Calculated properties

Compound & Symmetry & Case & Functional & Remark & Result & observed \\
\hline
Zr$_{2}$Ti$_{2}$Fe$_{2}$As$_{3}$ & Imm2, No. 44 & - & PBEsol & - & formation energy -0.84 eV per atom & - \\
LiBaSrO6At & F-43m & - & r2SCAN & - & calculated smallest direct gap 1.418 eV & - \\
Cs2KCrF6 & Fm-3m & - & PBEsol & - & cell volume per atom 17.9 Å^3/atom & volume 18.25 Å³/atom (diffraction) \\
ordered Si$_{0.25}$Ge$_{0.75}$ & P$\bar{4}$m2, No. 115 & - & r2SCAN & - & density ρ 4.633 g/cm3; mean nearest-neighbour distance 2.419 Å; lattice parameter a 3.966 Å; c-axis lattice parameter 5.606 Å; mean bond length between the Si site and its 4 nearest neighbours 2.409 Å & - \\
CsKSe & P4/nmm, No. 129 & - & HSE06 & - & formation energy -1.18 eV per atom & - \\
L12 Pd$_{3}$Sn & Pm$\bar{3}$m, No. 221 & ε$_{biax}$ = -2% in the (001) plane & PET-OMat-S (machine-learned potential) & - & cell volume per atom 16.2 Å^3/atom & unstrained Pd3Sn (Pm-3m): volume 15.71 Å³/atom (diffraction) \\
Cd2Hg2Zn4SeS7 & Pm & - & r2SCAN & - & reciprocal of the direction-averaged inverse hole effective mass 0.354 mₑ & - \\
HfZrTaS$_{6}$ & R3, No. 146 & in the unit cell of HfZrTaSe$_{6}$ & optB88-vdW & - & density of states within about 0.2 eV of the Fermi energy 0.613 states/eV per atom & - \\
wurtzite ZnS & - & ε$_{biax}$ = -3% in the (11$\bar{2}$0) plane & CHGNet 0.3.0 (machine-learned potential) & without LO-TO splitting & maximum zone-center phonon frequency (no LO-TO splitting) 314 cm⁻¹ & unstrained ZnS (F-43m): highest zone-centre phonon 277 cm⁻¹ (Raman scattering at room temperature) \\
Pt$_{4}$Cu$_{5}$Al$_{3}$ & P3m1, No. 156 & - & EAM (force field) & - & c$_{11}$ 194.0 GPa; c$_{12}$ 120.5 GPa; c$_{13}$ 95.22 GPa; c$_{33}$ 221.8 GPa; c$_{44}$ 11.51 GPa & - \\
AgCu & P4/mmm, No. 123 & - & AM05 & doubtful & average electron speed at the Fermi level 11.66 10⁵ m/s & - \\
RbNa2Au3BiSb & R3m & - & PBEsol & - & cell volume per atom 26.8 Å^3/atom & - \\